Computed values

Q: What does r2SCAN+rVV10 give for O₄Pb₂ThXe [No. 123]?
A: The heat of formation is -2.2 eV atom⁻¹.

Task: estimate the r2SCAN+U result for copper scandium titanium oxide (CuSc₂TiO₆) [No. 14].
Answer: atomic volume 10 Å3/atom

Q: What does r2SCAN+rVV10 give for CdFe2Se4 [I-4]?
A: The atomic volume is 25 Å3/atom.

Q: What does DFT-r2SCAN give for YAcO2Cl2 [Pmma]?
A: The heat of formation is -3.5 eV atom⁻¹.

Q: What does DFT-r2SCAN give for tantalum tungsten arsenide (TaW₃As) [No. 129] (nonmagnetic calculation)?
A: The density ρ is 16.30 g/cm³, the cohesive energy (E_coh) is 7.09 eV atom⁻¹ and the density of states at the Fermi energy is 0.33 per eV per atom.

Q: What does DFT-r2SCAN give for manganese cobalt ruthenium arsenide (MnCoRuAs) [No. 129]?
A: The net magnetic moment μ is 1.2 μB per atom.

Task: estimate the DFT-HSE06 result for cadmium beryllium bromide (CdBeBr₄) [No. 112].
Answer: calculated smallest direct gap 4.38 eV, density ρ 3.83 g/cm³ and signed distance to the hull of all other phases (positive above) 19 meV per atom

Task: estimate the DFT-r2SCAN result for VMn2FeP4 [Cc].
Answer: atomic volume 12 Å3/atom

Q: What does r2SCAN+rVV10 give for CsInI2 [Fm-3m]?
A: The calculated smallest direct gap is 3.30 eV.

Task: estimate the r2SCAN+rVV10 result for lithium mercury scandium telluride (Li₂HgSc₂Te₅) [No. 160].
Answer: density ρ 5.73 g/cm³ and cohesive energy (E_coh) 3.60 eV atom⁻¹

Q: What does DFT-PBE give for the Sc-Cu-Sn compound ScCuSn [No. 186]?
A: The atomic volume is 19 Å3/atom.

Q: What does DFT-r2SCAN give for the Sc-Cu-Ag compound ScCuAg [No. 129]?
A: The density ρ is 7.16 g/cm³, the signed distance to the hull of all other phases (positive above) is 19 meV per atom, the cohesive energy (E_coh) is 3.85 eV atom⁻¹ and the density of states at the Fermi energy is 0.34 per eV per atom.

Q: What does DFT-r2SCAN give for manganese tantalum nitride (Mn₂TaN₃) [No. 9]?
A: The net magnetic moment μ is 0.0 μB per atom.

Q: What does DFT-HSE06 give for lutetium silver oxide (LuAgO₂) [No. 194]?
A: The calculated smallest direct gap is 3.98 eV and the density ρ is 8.26 g/cm³.

Task: estimate the DFT-r2SCAN result for the Ni-In-Sn compound NiInSn₂ [No. 129].
Answer: rigidity modulus 43 GPa and Young's modulus of elasticity 108 GPa

Task: estimate the DFT-HSE06 result for CrSBr [F-43m].
Answer: calculated E_gap 2.3 eV
Experiment gives CrSBr (Pmmn) an optical gap of 1.37 eV (20 K, exciton resonance from polarised reflectance).